DFT results

Formula; Space group; Case; Theory; Remark; Result; measured
tetragonal Cu2Ga5Ti; I4/mmm; -1% (001) biaxial strain; r2SCAN; -; "a-axis length 3.796 Å; lattice parameter c 15.78 Å; density ρ 7.646 g cm⁻³; average distance from each atom to its closest neighbor 2.609 Å; shortest Cu–neighbor distance in the first coordination shell 2.584 Å; distance from copper to the furthest atom in its first coordination sphere 2.687 Å"; -
tetragonal GdSn3; P4/mmm; uniaxial strain ε = -1.5% along [110]; MS0; -; "electronic DOS in a window of about ±0.4 eV centered on the Fermi energy 0.503 states/eV per atom; maximum site-projected spin moment 6.919 μB"; -
C2H6Zn; P21/c; at 2 GPa; HSE06+D3; -; "a-axis length 6.699 Å; cell length b 7.079 Å; lattice parameter c 7.302 Å; density ρ 2.090 g cm⁻³; average distance from each atom to its closest neighbor 1.184 Å; shortest H–neighbor distance in the first coordination shell 1.088 Å"; -
monoclinic C6H11F6N2P; P21/c; -; HSE06+D3(BJ); -; cell volume per atom 9.7 Å³ per atom; volume 9.88 Å³/atom (173 K, diffraction)
hexagonal FeLuSi; P-62m; -; PBEsol; -; cell volume per atom 15.8 Å³ per atom; -
C16H22Br6F2P2Sn; P-1; -; optB86b-vdW; doubtful; hole conductivity effective mass (directional harmonic mean) 2.338 m_0; -
NbMoTi2O8; C222; -4.5% biaxial strain in the (001) plane; MS2; doubtful: the average over energy may be far from the value at the Fermi level itself, and can even change the other way; electronic DOS in a window of about ±0.4 eV centered on the Fermi energy 0.228 states/eV per atom; -
orthorhombic AgCa4N2Ti; Amm2; in the unit cell of Ca4AgSnN2; LDA; -; "electronic DOS in a window of about ±0.2 eV centered on the Fermi energy 0.588 states/eV per atom; spin polarization ratio near the Fermi energy 38.72 %; maximum site-projected spin moment 2.103 μB"; -
tetragonal O4UY; P4/mmm; +1.6% (001) biaxial strain; PBEsol+U+SOC; -; "maximum site-projected spin moment 0.926 μB; magnitude of the largest atomic orbital magnetic moment 1.445 μB"; -
trigonal In3Ni2; P-3m1; -; r2SCAN; -; electronic DOS in a window of about ±0.2 eV centered on the Fermi energy 0.308 states/eV per atom; -
monoclinic MgS2Zn; Pm; -; HSE06; -; relative energy vs. Cm ordering 2.335 meV per atom; -
orthorhombic Ag6Al5Ti; Cmmm; in the unit cell of TiRu6Al5; r2SCAN; -; "average distance from each atom to its closest neighbor 2.551 Å; mean first-shell distance ⟨R⟩ for the Ag site 2.685 Å"; -
tetragonal AgBaFSe; P4/nmm; -; PBEsol; -; "C13 44.15 GPa; C33 64.94 GPa; C44 31.80 GPa; ν (Hill average) 0.301; polycrystalline longitudinal elastic wave velocity vl 3.687 km/s; isotropic aggregate VS 1.968 km/s"; -
rhombohedral H4SrTi; R-3m; -; PBEsol; -; "a-axis length 3.473 Å; lattice parameter c 17.86 Å; density ρ 3.725 g cm⁻³; average distance from each atom to its closest neighbor 1.990 Å"; -
monoclinic NiO4W; P2/c; pressurized to 6 GPa; PBEsol; -; cell volume per atom 10.1 Å³ per atom; NiO4W (P2/c) at ambient pressure: volume 10.65 Å³/atom (diffraction)
tetragonal Fe2InTi; P4/mmm; -; r²SCAN+rVV10; doubtful; cell volume per atom 15.1 Å³ per atom; -